Calculated properties

SevenNet-0 (machine-learned potential) predicts that tetragonal TaAl$_{8}$ (space group I4/mmm, tetragonal) has a volume of 16 Å³ per atom.
PBEsol gives tetragonal InGa$_{2}$ (space group I4/mmm, tetragonal) a bulk modulus of 54 GPa.
SCAN+rVV10 gives orthorhombic Cd$_{5}$Cu (space group Cmmm, orthorhombic) (remark: doubtful: it includes the strain energy of another functional's geometry) a formation energy of 0.1 eV per atom.
HSE06 predicts that tetragonal Na$_{3}$AlF$_{6}$ (sodium hexafluoroaluminate) (space group I4/mmm, tetragonal) (P = 10 GPa) has a volume of 12 Å³ per atom. When Na3AlF6 (P21/c) at ambient pressure is measured, the volume is 11.75 Å³/atom (diffraction).
PET-OMat-S (machine-learned potential) gives tetragonal Ta$_{4}$W (space group I4/m, tetragonal) a formation energy of 0.0 eV per atom.
PBEsol predicts that tetragonal Tl$_{2}$GaAl$_{2}$N$_{5}$ (space group I$\bar{4}$m2, tetragonal) has a volume of 13 Å³ per atom.
PET-OMAD-S (machine-learned potential) predicts that orthorhombic La$_{4}$PtSe$_{3}$ (space group Cmmm, orthorhombic) has a bulk modulus of 70 GPa.
TASK gives ScInTe3 (space group Cmc21) a calculated smallest direct gap of 1.337 eV.
optPBE-vdW gives tetragonal Mg$_{5}$Y (space group P4/mmm, tetragonal) a reflectance at 589 nm of 75.50 %, a refractive index at 589 nm of 2.114, an extinction coefficient at 589 nm of 4.981, a refractive index at 193 nm of 0.308 and an extinction coefficient at 193 nm of 1.411.
HSE06 gives Mg4La4N4SO3 (space group Cm) a calculated band gap of 1.9 eV.
SevenNet-l3i5 (machine-learned potential) gives Na3RuF7 (space group Cm) a formation energy of -2.3 eV per atom.
BEEF-vdW gives UPt2Sn (space group P63/mmc) (+2.4% biaxial strain in the (0001) plane, other dimensions held) a magnetic moment of 0.6 μB per atom.